DFT results

orthorhombic WTaAs2 (space group Pmm2) was studied in PET-OMat-S (machine-learned potential) (remark: without LO-TO splitting), where its highest zone-center phonon equals 262 cm⁻¹. rhombohedral B2PSb (space group R3m) (at 8 GPa) was studied in r2SCAN (remark: without LO-TO splitting), where its highest zone-center phonon equals 813 cm⁻¹. perovskite SnBaO3 (-0.5% uniaxial strain along [111]) was studied in rigid-ion Morse (force field) (remark: without LO-TO splitting), where its highest zone-center phonon equals 671 cm⁻¹. When SnBaO3 (cubic perovskite, Pm-3m) is measured, the highest zone-centre phonon is 723 cm⁻¹ (single crystal, LO3 mode, flux-grown, far-IR spectroscopy). Within SevenNet-l3i5 (machine-learned potential), cubic AlFe2V (space group Fm-3m) (-2% biaxial strain in the (110) plane) (remark: without LO-TO splitting) is found to have a highest zone-center phonon of 392 cm⁻¹. Within PBE, tetragonal ordered Cd0.5Hg0.5S (space group P-4m2) (-2.25% biaxial strain in the (001) plane) (remark: without LO-TO splitting) is found to have a highest zone-center phonon of 273 cm⁻¹. hexagonal VTa5N6 (space group P-62m) was studied in SevenNet-l3i5 (machine-learned potential) (remark: without LO-TO splitting), where its highest zone-center phonon equals 661 cm⁻¹. Within MACE-MPA-0 (machine-learned potential), cubic CeBaNaAsO6 (space group F-43m) (remark: without LO-TO splitting) is found to have a highest zone-center phonon of 694 cm⁻¹. Within PBE, AgAl5 (space group C2/m) (remark: without LO-TO splitting) is found to have a highest zone-center phonon of 318 cm⁻¹. Within PBE+D3, romarchite (SnO) (+3.6% biaxial strain in the (001) plane, other dimensions held) (remark: without LO-TO splitting) is found to have a highest zone-center phonon of 364 cm⁻¹. Within Stillinger-Weber (force field), tetragonal HgCd2Te3 (space group I-4m2) (-0.8% biaxial strain in the (001) plane) (remark: without LO-TO splitting) is found to have a highest zone-center phonon of 200 cm⁻¹. orthorhombic TiGd2N3 (space group Immm) was studied in SevenNet-0 (machine-learned potential) (remark: without LO-TO splitting), where its highest zone-center phonon equals 475 cm⁻¹. tetragonal ordered InP0.5As0.5 (space group P-4m2) (+4.5% uniaxial strain along [001], other dimensions held) was studied in LDA (remark: without LO-TO splitting), where its highest zone-center phonon equals 286 cm⁻¹. ZrGeO4 (space group P4/mmm) was studied in PBEsol (remark: without LO-TO splitting), where its highest zone-center phonon equals 674 cm⁻¹. In the lab, ZrGeO4 (I41/a) shows a highest zone-centre phonon of 802 cm⁻¹ (powder, Raman spectroscopy). Within GFN1-xTB (tight binding), 2H-WSe2 (space group P6_3/mmc) (at 6 GPa) (remark: without LO-TO splitting) is found to have a highest zone-center phonon of 326 cm⁻¹. Experiment gives WSe2 (P63/mmc) at ambient pressure a highest zone-centre phonon of 310 cm⁻¹ (resonant Raman scattering). Within PBEsol, rhombohedral ZnSiN2 (space group R3m) (remark: without LO-TO splitting) is found to have a highest zone-center phonon of 1003 cm⁻¹. monoclinic ordered Si0.5Ge0.25Sn0.25 (space group Pm) (+4.5% biaxial strain in the (010) plane) was studied in GFN1-xTB (tight binding) (remark: without LO-TO splitting), where its highest zone-center phonon equals 430 cm⁻¹. Within PET-OMAD-S+D3(BJ) (machine-learned potential), YIn4N5 (space group I4/m) (remark: without LO-TO splitting) is found to have a highest zone-center phonon of 546 cm⁻¹. Within MACE-MPA-0 (machine-learned potential), trigonal NbVN2 (space group P3m1) (remark: doubtful: it relaxed to a cell whose proportions differ from the given one's by over 8%; without LO-TO splitting) is found to have a highest zone-center phonon of 489 cm⁻¹. alpha-quartz SiO2 (space group P3_221) (+2% biaxial strain in the (0001) plane) was studied in PET-OMAD-S (machine-learned potential) (remark: without LO-TO splitting), where its highest zone-center phonon equals 1127 cm⁻¹. Experiment gives unstrained SiO2 (P3221) a highest zone-centre phonon of 1157 cm⁻¹ (1.5 K, infrared reflectivity fit). Within PET-MAD-S 1.6 (machine-learned potential), InGaAsSb (space group Pmm2) (+3% biaxial strain in the (001) plane, other dimensions held) (remark: without LO-TO splitting) is found to have a highest zone-center phonon of 210 cm⁻¹. rhombohedral ordered Na0.5Li0.5TaO3 (space group R32) was studied in SevenNet-l3i5 (machine-learned potential) (remark: without LO-TO splitting), where its highest zone-center phonon equals 899 cm⁻¹. Within PET-OMAD-S+D3(BJ) (machine-learned potential), BiSbSe3 (space group R3m) (+1% biaxial strain in the (0001) plane, other dimensions held) (remark: without LO-TO splitting) is found to have a highest zone-center phonon of 195 cm⁻¹. tetragonal MgTe3 (space group P-42_1m) was studied in PBE (remark: without LO-TO splitting), where its highest zone-center phonon equals 229 cm⁻¹. Within SevenNet-0 (machine-learned potential), orthorhombic GaInNSb (space group Pmm2) (remark: doubtful: it relaxed to a cell whose proportions differ from the given one's by over 8%; without LO-TO splitting) is found to have a highest zone-center phonon of 340 cm⁻¹. CuCd (space group Pm-3m) (on the lattice of CuZn) was studied in PBEsol (remark: without LO-TO splitting), where its highest zone-center phonon equals 271 cm⁻¹. Within r2SCAN, L10 GaTi (-2.4% uniaxial strain along [001]) (remark: without LO-TO splitting) is found to have a highest zone-center phonon of 280 cm⁻¹. orthorhombic Co2IrSi6 (space group Immm) was studied in PET-OMat-S (machine-learned potential) (remark: without LO-TO splitting), where its highest zone-center phonon equals 397 cm⁻¹. Within PBEsol, tetragonal HfAl2MgO6 (space group P4/mmm) (remark: without LO-TO splitting) is found to have a highest zone-center phonon of 888 cm⁻¹. tetragonal ordered SrHf0.5Ti0.5O3 (space group P4/m) was studied in SevenNet-0 (machine-learned potential) (remark: without LO-TO splitting), where its highest zone-center phonon equals 765 cm⁻¹. Within RPBE, rhombohedral InScO3 (space group R32) (remark: without LO-TO splitting) is found to have a highest zone-center phonon of 574 cm⁻¹. Within MACE-MPA-0 (machine-learned potential), CdTe (-1.6% uniaxial strain along [001]) (remark: without LO-TO splitting) is found to have a highest zone-center phonon of 125 cm⁻¹. In experiments on unstrained CdTe (F-43m), the highest zone-centre phonon is 141 cm⁻¹ (Raman scattering). Within MACE-MPA-0 (machine-learned potential), a sheet of FeSe (+1% biaxial strain in its plane) (remark: without LO-TO splitting) is found to have a highest zone-center phonon of 274 cm⁻¹.